According to PBE, the zinc-blende SnC (110) surface (5.4 Å film, hydrogen-capped) has a distance between the film's outermost nuclei other than H of 3.568 Å and a shortest distance between two atoms other than H of 2.175 Å.
According to PBE, the (110) surface of zinc-blende CdS (space group F-43m) (8.4 Å film) has a calculated smallest direct gap of 1.657 eV. When bulk CdS (sphalerite, F-43m) is measured, the band gap is 2.42 eV (298 K).
According to vdW-DF-C09, In_Mn in wolframite-type MnMoO4 (space group P2/c) (1 in 4) (remark: not the ground state; doubtful: it includes the strain energy of another functional's geometry) has a substitution energy of 0.70 eV.
According to PBE, AgAu (space group P4/mmm) (remark: doubtful: it includes the strain energy of another functional's geometry) has an energy of mixing from Ag and Au in the Fm-3m structure of -61.74 meV/atom.
According to r2SCAN, the In5N2P3 (11-20) surface (space group R3m) (5.8 Å film) has a mean distance to the nearest neighbour of 2.278 Å, a distance between the film's outermost nuclei of 4.720 Å and a shortest distance between two atoms of 2.070 Å.
According to AM05, CuSn4 (space group Ccce) (remark: doubtful) has a density of states within about 0.2 eV of the Fermi level of 0.417 states/eV per atom.
According to LDA, the SnO2 (0001) surface (space group P3_121) (6.3 Å film) has an ionization energy of 7.96 eV. As measured, SnO2 (P42/mnm) has an ionisation energy of 8.6 eV.
At the PBEsol level, Zn_Al in Li3Al2 (space group R-3m) (7.14% Zn) shows a lattice constant a of 4.423 Å, a lattice constant c of 13.96 Å, a mean distance from the doped site to its 14 nearest neighbours of 2.885 Å and a change in volume per atom of -0.686 %.
At the PET-OMAD-S (machine-learned potential) level, SnGe3 (space group P3m1) shows a volume of 25.7 Å³/atom.
At the r2SCAN level, TaTi2NbO8 (space group Pmmm) shows a volume of 11.2 Å³/atom.
According to PBE, the PdNiSi2 (001) surface (space group P2_1) (9.3 Å film) has a work function of 4.52 eV.
According to PBE, the Y2ScInN4 (11-20) surface (space group R-3m) (8.5 Å film) has a mean distance to the nearest neighbour of 2.233 Å, a distance between the film's outermost nuclei of 6.755 Å and a shortest distance between two atoms of 2.144 Å.
At the HSEsol level, a freestanding sheet of Al4Ga2Se3S3 shows an electron affinity of 3.77 eV.
At the LDA+U level, gahnite (ZnAl2O4) shows a volume of 9.2 Å³/atom. Experimentally, it has a volume of 9.46 Å³/atom (diffraction).
At the BLYP level, the (001) surface of InI (space group Cmcm) (14.1 Å film) shows an electron affinity of 3.26 eV.
According to PET-OMAD-S (machine-learned potential), V_Ge⁰ (site 4 of 9) in Ge9Sn (space group R3m) (30-atom cell, Sn-rich) has a formation energy of 2.29 eV.
At the PBEsol level, the D022 TiAl3 (100) surface (5.7 Å film) shows a work function of 4.41 eV.
At the PBE level, V_Ti⁰ (site 2 of 2) in a sheet of Ti2N2ClBr (24-atom cell) (remark: doubtful) shows a work function of 6.72 eV.
According to MACE-MPA-0+D3(BJ) (machine-learned potential), W3MoS4TeSe3 (space group Pm) has a bulk modulus of 60 GPa.
At the PBE+D3(BJ) level, AgAuF4 (space group I4/mcm) shows a calculated widest gap near the Fermi level of 0.763 eV and a calculated gap between filled and empty levels of 0.669 eV.
At the HSE06 level, a sheet of WMo2S3Se3 shows a calculated band gap of 2.19 eV.
According to HSE06@PBE, the zinc-blende CdSe (110) surface (4.4 Å film) has a calculated smallest direct gap of 2.676 eV. In the lab, bulk CdSe (zincblende, F-43m) shows a band gap of 1.7 eV (300 K).
At the vdW-DF-C09 level, the LaYO3 (010) surface (space group P2_1/m) (5.6 Å film) shows an ionization energy of 3.74 eV.
According to PBEsol, the orthorhombic LaTiO3 (001) surface (space group Pnma) (8.3 Å film) has a surface energy of 1.26 J/m2.